r2SCAN+rVV10 predicts that monoclinic tantalum oxydichloride (C2/m, no. 12) has a magnetic moment of 0.00 μ_B/atom. r2SCAN+rVV10 predicts that cubic MnCuP (F-43m, no. 216) has a magnetic moment of 0.00 μ_B/atom. r2SCAN+rVV10 gives NaFeO2·H2O (P212121) a formation enthalpy of -1.48 eV/atom. r2SCAN gives trigonal Hg₉Te₇ (P3m1, no. 156) a cell volume per atom of 34.6 Å3/atom. r2SCAN gives cubic Cs₂NaInH₆ (Fm-3m, no. 225) a D_calc of 3.92 g/cm³, a decomposition energy (negative if stable) of 3 meV atom⁻¹ and an E_coh of 2.10 eV/atom. r2SCAN+rVV10 predicts that monoclinic KOs₂O₅(OH) (Cc, no. 9) has a formation enthalpy of -1.28 eV/atom. r2SCAN predicts that Li2SmTl4 (Pmma) (remark: 4f moments left out) has a magnetic moment of 0.00 μ_B/atom. PBE predicts that tetragonal CaTiNi₂Sb₂ (P-4m2, no. 115) has a formation enthalpy of -0.62 eV/atom. HSE06 predicts that SnO·2H2O (Cmc21) has a calculated smallest direct gap of 3.62 eV. r2SCAN predicts that tetragonal Ni₃CuBe₂Si₂ (P-4m2, no. 115) has a formation enthalpy of -0.39 eV/atom. r2SCAN gives cubic rhodium monoboride (Fm-3m, no. 225) a cell volume per atom of 10.4 Å3/atom. r2SCAN+U predicts that orthorhombic V₅O₁₂ (Imm2, no. 44) has a maximum local magnetic moment of 0.78 μB, a magnetization of 0.00 T and a min(E_non-FM) − EFM of -27 meV per magnetic atom. r2SCAN+rVV10 predicts that monoclinic HfTaTe₄ (C2/m, no. 12) has a cell volume per atom of 28.9 Å3/atom. HSE06 gives orthorhombic KCoF₄ (Cmcm, no. 63) a cell volume per atom of 15.1 Å3/atom. r2SCAN+U+rVV10 gives monoclinic lithium manganese dioxide (Cm, no. 8) a formation enthalpy of -2.14 eV/atom. In experiments on LiMnO2 (Pmmn), the formation enthalpy is -839.4 kJ/mol (powder, 300 K). r2SCAN gives orthorhombic Sr₂MnRhO₆ (Cmc2₁, no. 36) a D_calc of 5.82 g/cm³, a decomposition energy (negative if stable) of 29 meV atom⁻¹ and an E_coh of 5.14 eV/atom. PBE gives full-Heusler Co₂MnAl a cell volume per atom of 11.6 Å3/atom. r2SCAN+U predicts that orthorhombic ferric oxychloride (Imm2, no. 44) has a formation enthalpy of -1.29 eV/atom. As measured, FeOCl (Pmmn) has a formation enthalpy of -411 kJ/mol (powder, 298.15 K, HCl solution calorimetry). r2SCAN+rVV10 predicts that orthorhombic Ba₂FeP₂ (Ibam, no. 72) has a formation enthalpy of -0.97 eV/atom. r2SCAN gives hexagonal Ti₅Sb₃Se (P6₃/mcm, no. 193) a D_calc of 6.86 g/cm³, a decomposition energy (negative if stable) of 62 meV atom⁻¹, an E_coh of 4.39 eV/atom and a DOS at EF of 0.79 per eV per atom. HSE06 gives hexagonal Sr₆Sn₂Ge (P-62m, no. 189) a calculated bandgap energy of 0.00 eV. r2SCAN gives cubic CrMn (Fd-3m, no. 227) a D_calc of 6.27 g/cm³, a decomposition energy (negative if stable) of 48 meV atom⁻¹, an E_coh of 3.31 eV/atom and a DOS at EF of 0.62 per eV per atom. r2SCAN+rVV10 gives CsSnF5 (P4/mmm) a formation enthalpy of -2.92 eV/atom. r2SCAN+rVV10 predicts that monoclinic Sr(OH)₂·2H₂O (C2, no. 5) has a formation enthalpy of -1.45 eV/atom. HSEsol predicts that monoclinic Bi₂InSe₄I (C2/m, no. 12) has a calculated smallest direct gap of 1.84 eV, a D_calc of 7.01 g/cm³ and a decomposition energy (negative if stable) of 1 meV atom⁻¹. PBE predicts that cubic OsIrBe₂ (Fm-3m, no. 225) has a calculated bandgap energy of 0.00 eV. r2SCAN+U predicts that monoclinic RbMoCl₆ (Cm, no. 8) has a cell volume per atom of 31.1 Å3/atom. PBE gives orthorhombic Y₃Cu₅Be₂Si₅ (Imm2, no. 44) a formation enthalpy of -0.52 eV/atom. r2SCAN gives monoclinic CoMn₂Fe₃O₈ (Cm, no. 8) a maximum local magnetic moment of 3.78 μB, a magnetization of 0.55 T and a min(E_non-FM) − EFM of -238 meV per magnetic atom. r2SCAN+U predicts that monoclinic Mn₇S₂Cl₁₀ (C2/m, no. 12) has a D_calc of 3.05 g/cm³ and a decomposition energy (negative if stable) of 44 meV atom⁻¹. PBE gives PbI2 (P-62m) a D_calc of 6.82 g/cm³, a decomposition energy (negative if stable) of 144 meV atom⁻¹ and an E_coh of 2.38 eV/atom. When PbI2 (P-3m1) is measured, the cohesive energy is 1.97 eV per atom. When PbI2 (hexagonal, layered, P-3m1) is measured, the density is 6.2 g/cm³. PBE predicts that monoclinic Cs₂ZnSn₄ (P2/c, no. 13) has a cell volume per atom of 47.5 Å3/atom.